DFT results

## zirconium ruthenium nitride ZrRuN₂ [R3̄m]
rev-vdW-DF2 results
calculated minimum vertical band gap: 0.759 eV

## AlP (aluminum phosphide), slab model of the (110) surface, about 8 Å thick, with antimony in place of the outermost phosphorus
PBE results
calculated minimum vertical band gap: 0.462 eV

## 2H-tin disulfide [P3̄m1], nanosheet, N = 2 layers
PBE+D3(BJ) results
calculated minimum vertical band gap: 1.688 eV
experiment: bulk SnS2 (P-3m1): smallest direct gap 2.88 eV (optical measurement)

## Sb2Se3 [Pnma]
r2SCAN+D3(BJ)-ATM results
calculated minimum vertical band gap: 1.036 eV
experiment: smallest direct gap 1.22 eV